First-principles data

H5 Ir1 La1 [No. 71] by r2SCAN → magnetic moment 0.00 μ_B/atom
Gd1 Rh1 Si3 [No. 107] by r2SCAN → maximum on-site magnetic moment 7.05 μ_B, μ_0M 0.00 T, absolute value of the spin polarization at E_F 0.0 %, FM stabilisation energy against the most favourable competing order -7 meV per magnetic atom
Cu1 F6 Ni1 [No. 148] by r2SCAN (remark: the magnetic order is undecided) → maximum on-site magnetic moment 1.04 μ_B, μ_0M 0.13 T
D022 HfGa3 [I4/mmm] by r2SCAN → incompressibility 114 GPa
B1 N5 Sr2 [No. 166] by a fit to the RPA's screening (on r2SCAN's bands) → screening parameter μ 1.26 Å⁻¹
Ir3 Rh1 S6 [No. 146], compare: mixture by LDA against the same mixture → LDA energy relative to the mixture of competing phases 12 meV/atom
Cu3 Sb4 Sc3 [No. 220] by r2SCAN+rVV10 → mass density 6.84 g/cm³, E_compound − E_competing phases 42 meV/atom, cohesive energy (E_coh) 4.26 eV per atom
Mn1 O4 V2 [No. 227] by r2SCAN+U → maximum on-site magnetic moment 4.01 μ_B, μ_0M 0.15 T, FM stabilisation energy against the most favourable competing order -28 meV per magnetic atom; vs observed: ordered moment 4.2 μB (for Mn, roughly, at 5 K, by neutron diffraction, on a powder), saturation moment per atom 0.293 μB (spinel)
Ba2CuFeO6 [P4/mmm] by r2SCAN → cell volume per atom 12.3 A^3/atom
Na2 P2 Pt1 [No. 63] by PBE → cell volume per atom 20.4 A^3/atom
TiPt4InSi [P4/mmm] by r2SCAN → maximum on-site magnetic moment 0.63 μ_B, μ_0M 0.00 T, absolute value of the spin polarization at E_F 0.0 %, FM stabilisation energy against the most favourable competing order -5 meV per magnetic atom
BaRh2Pb [R-3m] by r2SCAN → magnetic moment 0.00 μ_B/atom
V5Ge3 [I4/mcm] by r2SCAN → formation energy -0.42 eV per atom; vs observed: formation enthalpy -331.8 kJ/mol, or -0.4299 eV/atom (tetragonal, 298 K)
Cr1 Nd1 O4 Sr1 [No. 107] by r2SCAN+U (remark: 4f levels left out) → theoretical lowest direct bandgap 2.86 eV
LaRhTe [P213] by r2SCAN → formation energy -1.04 eV per atom
C1 Dy3 Mg1 [No. 221] by r2SCAN+rVV10 → cell volume per atom 24.4 A^3/atom
Cl2 Cs1 Rb1 [No. 123] by r2SCAN+rVV10 → magnetic moment 0.00 μ_B/atom
Ge1 I2 La2 [No. 62] by r2SCAN+rVV10 → formation energy -1.37 eV per atom
Be5 Co1 [No. 164] by r2SCAN → formation energy -0.09 eV per atom
Hg1 Na2 S4 Sn1 [No. 31] by r2SCAN → mass density 3.77 g/cm³, E_compound − E_competing phases 43 meV/atom, cohesive energy (E_coh) 3.00 eV per atom
Au1 Cl6 Rb2 Sc1 [No. 225] by r2SCAN+rVV10 → cell volume per atom 27.3 A^3/atom
Co3O2(BO3) ludwigite by r2SCAN+U → magnetic moment 0.33 μ_B/atom
Ag2 F7 Rb1 [No. 62] by r2SCAN → ΔE for F2 release 1.11 eV per molecule, relative mass loss Δm/m_0 for the first F2 release step 2.2 %
Ba2 O6 Re1 Zr1 [No. 225] by PBE0 → theoretical lowest direct bandgap 2.67 eV, mass density 7.73 g/cm³
SrCu2O2 [I41/amd] by r2SCANh → theoretical lowest direct bandgap 2.91 eV, mass density 5.63 g/cm³, E_compound − E_competing phases 18 meV/atom; vs observed: band gap 3.3 eV (298 K), density 5.51 g/cm³ (single crystal, direct density measurement)
Cs2VBr6 [I4/mmm] by r2SCAN+U+rVV10 → theoretical band gap E_g 0.74 eV
SrTaSbO6 [P312] by G0W0 with spin-orbit coupling → theoretical band gap E_g 5.46 eV
Bi5 Ca4 Li7 [No. 82] by r2SCAN → magnetic moment 0.00 μ_B/atom
Li5TmMg2Ir2 [R-3m] by PBE → formation energy -0.27 eV per atom
As1 F6 Na1 Rb2 [No. 225] by HSE06 → formation energy -2.56 eV per atom
Ag4 S1 Te1 [No. 4] by r2SCAN+rVV10 → magnetic moment 0.00 μ_B/atom
Ga1 N4 Sb1 Zn2 [No. 31] by GLLB-SC → theoretical offset of the lowest direct bandgap above the fundamental bandgap with the GLLB-SC functional 0.00 eV